Simulation summary

DFT-LDA predicts that the (001) surface plane of orthorhombic Ge2 La1 Ni1 (space group No. 63) (8.4 Å thick) has a calculated band-gap energy of 0.0 eV.

r2SCAN meta-GGA gives substitutional selenium on the phosphorus site (next to 4 Ga) in orthorhombic Ga2 In1 P2 Sb1 (space group No. 44) (substitution level 1/10) an energy of substitution of 0.4 eV.

EV93 gives Al5P4Sb (space group Cm) a calculated band-gap energy of 1.1 eV.

DFT-LDA gives a neutral Al vacancy (site 2 of 2) in Ti8Al4C3N (space group P2/m) (32-atom cell) a mean density of states in a window of roughly ±0.4 eV centred on E_F of 0.532 states/eV per atom.

HSE12s predicts that substitutional bismuth on the silver site in cubic Ag1 Pd2 Te4 (space group No. 227) (substitution level 1/8) has a mean density of states in a window of roughly ±0.4 eV centred on E_F of 0.471 states/eV per atom.

EV93 predicts that substitutional antimony on the tantalum site in orthorhombic O5 Ta2 (space group No. 59) (6.25% Sb doping) has a calculated largest eigenvalue gap in the neighborhood of the Fermi level of 2.683 eV and a calculated energy separation between the highest filled and lowest empty states of 2.683 eV. Experimentally, undoped O5 Ta2 (Amm2) has a band gap of 4.0 eV (powder, diffuse reflectance).

BLYP gives monoclinic In1 O4 W1 (space group No. 14) (remark: doubtful: it includes the strain energy of another functional's geometry) a formation enthalpy of -1.9 eV atom⁻¹.

r2SCAN meta-GGA gives the (100) surface plane of perovskite SrIrO₃ (11.2 Å thick) a mean nearest-neighbour (NN) spacing of 2.038 Å, an extent of the slab's atomic coordinates along the surface normal of 10.74 Å and a shortest interatomic distance of 1.817 Å.

M06-2X gives a neutral missing chromium atom (site 3 of 3) in monoclinic Cr5 Cs1 Se8 (space group No. 12) (cell size N_atoms = 28) (remark: doubtful) a calculated largest eigenvalue gap in the neighborhood of the Fermi level of 1.944 eV, a calculated energy separation between the highest filled and lowest empty states of 1.944 eV, a cell spin magnetic moment of 24 Bohr magnetons and a largest local spin magnetic moment μ_spin of 3.352 Bohr magnetons.

r2SCAN meta-GGA gives substitutional phosphorus on the selenium site (site 1 of 2) in orthorhombic Ba1 Ga2 Se4 (space group No. 66) (substitution level 1/16) an energy of substitution of 2.4 eV.

PBEsol+DMFT gives the (110) surface of Ti2CoZn (space group P4/mmm) (4.2 Å film) a max. long-lived d moment (PM state) of 0.311 Bohr magnetons, a maximum short-time (τ = 0) d-shell moment of 1.724 Bohr magnetons and a mass enhancement m*/m of 1.285.

r2SCAN meta-GGA gives orthorhombic ordered WAl₀.₅In₀.₅O₄ (space group No. 47) (remark: doubtful: the cell and its end members may not have kept one structure) a ΔH_mix relative to WAlO₄ (Pmmm) and WInO₄ (Pmmm) of 30.88 meV atom⁻¹.

DFT-LDA gives the (100) surface of CaY2O2 (space group I4/mmm) (7.8 Å film) (remark: doubtful: it includes the strain energy of another functional's geometry) a surface formation energy of 0.9 J m-2.

DFT (PBEsol) predicts that the (10-11) surface plane of rhombohedral Al1 Fe3 Ga1 (space group No. 166) (8.3 Å thick) has a magnetic moment of 1.1 μ_B/atom.

DFT (PBEsol) predicts that a neutral missing zirconium atom in monoclinic Ag1 Au6 Zr1 (space group No. 12) (cell size N_atoms = 32) has a mean density of states in a window of roughly ±0.4 eV centred on E_F of 0.408 states/eV per atom.

vdW-DF2 predicts that the (010) surface plane of orthorhombic Cl4 Cs1 Cu2 Tl1 (space group No. 23) (4.0 Å thick) has a valence band maximum below the vacuum level of 6.0 eV.